Calculated properties

With PET-MAD-S 1.6 (machine-learned potential), we obtain for ordered ZnSn0.5Si0.5As2 in I-42m a bulk modulus B of 62 GPa.
Calculations on WReS2Te2 in Cm (at 4 GPa) with HISS yield a calculated electronic band gap of 0.00 eV.
With DFT-r2SCAN, we obtain for ruthenium indium oxide (RuInO4) in P21/c (-1.5% (001) biaxial strain) a volume of 11.6 Å³/atom.
With r2SCAN+D3(BJ), we obtain for C4Cl6 in C2/m (external pressure of 1.5 GPa) (remark: doubtful: two programs disagree under rVV10) an effective mass of electrons of 1.25 m_e.
Calculations on La2Dy2Ge2O in I4/mmm with SevenNet-0 (machine-learned potential) yield an elastic tensor component C44 of 11.77 GPa, a VRH Poisson's ratio of 0.376, a speed of sound (longitudinal, polycrystalline) of 3.769 km s⁻¹, a transverse sound velocity vt of the polycrystalline aggregate of 1.682 km s⁻¹ and a Debye temperature from elastic wave velocities of 194.3 K.
Experimentally, unstrained Cu2HgGeS4 (I-42m) has a volume of 19.84 Å³/atom (diffraction). Calculations on stannite Cu2HgGeS4 (+2% (100) biaxial strain) with HSE12+SOC yield a volume of 20.4 Å³/atom.
Calculations on barium iron rhodium oxide (BaFeRhO6) in P312 (external pressure of 1.5 GPa) with DFT-r2SCAN (remark: doubtful) yield a volume of 14.0 Å³/atom.
With DFT (LDA), we obtain for W3Ru2Ni intermetallic in P4/mmm a density of states N(E) averaged over approximately EF ± 0.2 eV of 0.897 states/eV per atom.